First-principles data

We ran DFT-PBEsol on GeSiO4 (space group P63mc) (at 5 GPa) and found that its theoretical band gap is 4.39 eV.
We ran DFT-PBE on rhombohedral PtZnF6 (space group #148) and found that its theoretical band gap is 1.97 eV.
As measured, Si0.5Ge0.5 (alloy, amorphous) has an optical gap of 1.43 eV (film, hydrogenated a-Si,Ge:H, about 50 at.% Ge, magnetron sputtered, Tauc plot). We ran GW (G0W0 from PBEsol) on rhombohedral ordered Si0.5Ge0.5 (space group #166) and found that its theoretical band gap is 0.93 eV.
Measurements on RuSrO3 (Pnma) find a band gap of 0 eV (a metal, no gap). We ran DFT-PBEsol on orthorhombic RuSrO3 (space group #62) and found that its theoretical band gap is 0.00 eV.
Experimentally, Al3Hf (I4/mmm) at ambient pressure has a band gap of 0 eV (metallic, no gap). When D023 Al3Hf (10 GPa) is calculated with DFT-r2SCAN, the theoretical band gap is 0.00 eV.
When orthorhombic ScBiO3 (space group #62) is calculated with WC, the theoretical band gap is 2.78 eV.
We ran DFT-HSE06 on trigonal ordered Hg0.25Mg0.75S0.5Se0.5 (space group #156) and found that its theoretical band gap is 2.20 eV.
In the lab, PtCo (P4/mmm) at ambient pressure shows a band gap of 0 eV (metallic, no gap). When Bh-ordered PtCo (2 GPa) is calculated with LAK, the theoretical band gap is 0.00 eV.